compound & symmetry & case & theory & remark & result & lab value \\
\hline
ordered inverse spinel Mg2SnO4 & No. 91 & O 1s core level & DFT-HSE06 & - & E_B referred to the valence-band maximum (VBM) 526.47 eV & - \\
monoclinic AgAl(SO4)2 & No. 12 & electrons & r2SCAN+SOC & - & Seebeck coefficient S at T = 900 K and doping concentration 1e+18 cm⁻³ -576 μV K⁻¹; Seebeck coefficient S at T = 900 K and doping concentration 1e+19 cm⁻³ -378 μV K⁻¹; Seebeck coefficient S at T = 900 K and doping concentration 1e+20 cm⁻³ -190 μV K⁻¹; Seebeck coefficient S at T = 900 K and doping concentration 1e+21 cm⁻³ -55 μV K⁻¹ & - \\
trigonal SrRuIrO6 & No. 149 & absolute temperature 600 K & DFT-r2SCAN & - & cutoff frequency for 50% of the phonon heat transport in 100 nm grains 67 cm⁻¹; cutoff frequency for 90% of the phonon heat transport in 100 nm grains 201 cm⁻¹ & - \\
tetragonal Mo5Si3 & I4/mcm & - & DFT-r2SCAN & - & √⟨u_c²⟩ of Mo at 298 K 0.056 angstrom; rms displacement of Mo perpendicular to c at 298 K 0.055 angstrom; √⟨u_c²⟩ of Si at 298 K 0.072 angstrom; rms displacement of Si perpendicular to c at 298 K 0.059 angstrom & - \\
hexagonal BaGa(BO3)F2 & No. 176 & - & DFT-r2SCAN & - & volume per atom 12.4 Å3/atom & volume 12.54 Å³/atom (diffraction) \\
monoclinic Ge7Si9 & No. 6 & - & r2SCAN+SOC & The undoped crystal's own electrons and holes change the coefficient by 10 μV/K or more up to 10¹⁸ per cm³ at 600 K and up to 10¹⁹ at 900 K, and the second set's often at heavier doping and lower temperature too. Those values hang on the gap, and on giving electrons and holes the same relaxation time. r2SCAN usually makes a gap too narrow. HSE06 gives these bands a gap of 0.95 eV & 300 K thermoelectric power (TEP) without doping -16 μV K⁻¹; 600 K thermoelectric power (TEP) without doping -3 μV K⁻¹; 900 K thermoelectric power (TEP) without doping 7 μV K⁻¹ & - \\
quartz-type BPO4 & No. 152 & holes & r2SCAN+SOC & - & Seebeck coefficient S at T = 900 K and doping concentration 1e+18 cm⁻³ 876 μV K⁻¹; Seebeck coefficient S at T = 900 K and doping concentration 1e+19 cm⁻³ 677 μV K⁻¹; Seebeck coefficient S at T = 900 K and doping concentration 1e+20 cm⁻³ 479 μV K⁻¹; Seebeck coefficient S at T = 900 K and doping concentration 1e+21 cm⁻³ 281 μV K⁻¹ & - \\
Ni2Te3O8 & C2/c & at 600 K & r2SCAN+U & - & frequency below which phonons contribute 50% of κ_L 45 cm⁻¹; frequency below which phonons contribute 90% of κ_L 176 cm⁻¹ & - \\
rhombohedral Sc2AlVO6 & No. 146 & - & r2SCAN+U & - & root-mean-square displacement of Sc along one axis at 0 K 0.041 angstrom; root-mean-square displacement of Al along one axis at 0 K 0.044 angstrom; root-mean-square displacement of V along one axis at 0 K 0.037 angstrom; root-mean-square displacement of O along one axis at 0 K 0.053 angstrom & - \\
orthorhombic SrZnOSe & No. 36 & - & DFT-r2SCAN & - & refractive index n_a (E ∥ a) 2.268; n_b 2.083; refractive index for light polarized along the c axis 2.082 & - \\
CuMg(SeO4)2 & P21/c & at 300 K & DFT-r2SCAN & - & force from third-order IFCs as % of that from second-order IFCs at classical thermal displacements 15; percentage share of four-phonon interactions in the scattering of heat-conducting phonons 12; percentage contribution of tunneling to thermal conductivity 9 & - \\
KZnP & P63/mmc & - & DFT-r2SCAN & - & maximum phonon frequency 368 cm⁻¹; zone-center wavenumber ν_LO of the highest longitudinal mode 368 cm⁻¹; mean phonon frequency 172 cm⁻¹; Θ_D from the first moment of the phonon DOS 329 K; largest phonon band gap 107 cm⁻¹; zero-point energy (ZPE) 31.9 meV per atom & - \\
Cu3Au-type TaIr3 & - & electrons & r2SCAN+SOC & The undoped crystal's own electrons and holes change the coefficient by 10 μV/K or more up to 10²¹ per cm³ at 300 K, up to 10²¹ at 600 K and up to 10²¹ at 900 K, and the second set's often at heavier doping and lower temperature too. Those values hang on the overlap, and on giving electrons and holes the same relaxation time & Seebeck coefficient S at T = 600 K and doping concentration 1e+18 cm⁻³ -2 μV K⁻¹; Seebeck coefficient S at T = 600 K and doping concentration 1e+19 cm⁻³ -2 μV K⁻¹; Seebeck coefficient S at T = 600 K and doping concentration 1e+20 cm⁻³ -2 μV K⁻¹; Seebeck coefficient S at T = 600 K and doping concentration 1e+21 cm⁻³ -1 μV K⁻¹ & - \\
monoclinic NaSi & No. 15 & holes & HSE06+SOC & - & Seebeck coefficient S at T = 900 K and doping concentration 1e+18 cm⁻³ 711 μV K⁻¹; Seebeck coefficient S at T = 900 K and doping concentration 1e+19 cm⁻³ 513 μV K⁻¹; Seebeck coefficient S at T = 900 K and doping concentration 1e+20 cm⁻³ 316 μV K⁻¹; Seebeck coefficient S at T = 900 K and doping concentration 1e+21 cm⁻³ 128 μV K⁻¹ & - \\
Ba4SrF10 & I4/m & holes & HSE06+SOC & The holes are so heavy that they may hop rather than move in bands, which the calculation assumes & Seebeck coefficient S at T = 600 K and doping concentration 1e+18 cm⁻³ 888 μV K⁻¹; Seebeck coefficient S at T = 600 K and doping concentration 1e+19 cm⁻³ 690 μV K⁻¹; Seebeck coefficient S at T = 600 K and doping concentration 1e+20 cm⁻³ 491 μV K⁻¹; Seebeck coefficient S at T = 600 K and doping concentration 1e+21 cm⁻³ 293 μV K⁻¹ & - \\
tetragonal double perovskite Ba2HoTaO6 & - & electrons & r2SCAN+SOC & - & maximum power factor per unit relaxation time (PF/τ) at 300 K 20 ×10¹⁰ W/(m K² s); maximum power factor per unit relaxation time (PF/τ) at 600 K 54 ×10¹⁰ W/(m K² s); maximum power factor per unit relaxation time (PF/τ) at 900 K 87 ×10¹⁰ W/(m K² s) & - \\